First-principles data

With DFT (PBE), we obtain for Co4N in Cmcm a calculated band gap of 0.00 eV. With DFT (r2SCAN), we obtain for Fe2YP2 in I4/mmm a magnetic moment of 0.00 Bohr magnetons per atom. With r²SCAN+U+rVV10, we obtain for MoPoCl2 in Cm a magnetic moment of 0.00 Bohr magnetons per atom. With r²SCAN+rVV10, we obtain for Mn3Cs2S4 in Ibam an atomic volume of 25.8 A^3/atom. In experiments on it, the volume is 26.86 Å³/atom (diffraction). Calculations on Ca2ZrSnO6 in P21/c with DFT (PBE) yield an atomic volume of 13.0 A^3/atom. With DFT (r2SCAN), we obtain for RbPuO3 in I4/mcm a magnetic moment of 0.00 Bohr magnetons per atom. With DFT (r2SCAN), we obtain for spinel Ti2CuS4 a largest site-resolved magnetic moment of 0.31 μB, a net magnetization of 0.07 T, a magnitude of the spin polarisation of the Fermi-level density of states of 55 % and an energy of the lowest non-ferromagnetic order relative to the ferromagnetic state of 6.9 meV per magnetic atom. Calculations on Fe2OF4 in P2/m (transition: Néel) with PBE+U fit to orders, mean field yield a mean-field Néel temperature T_N from energy mapping of 930 K. With hybrid DFT (HSE06), we obtain for K2LiInP2 in Ibam a calculated band gap of 2.07 eV. With DFT (PBE), we obtain for AlCa3 in Fm-3m an enthalpy of formation of -0.05 eV/atom. With DFT (r2SCAN), we obtain for fluorite-type BaF2 a calculated band gap of 7.41 eV. As measured, BaF2 (Fm-3m) has a band gap of 10.59 eV. With r²SCAN+rVV10, we obtain for ZnCs4SbCl3 in P3m1 an enthalpy of formation of -1.69 eV/atom.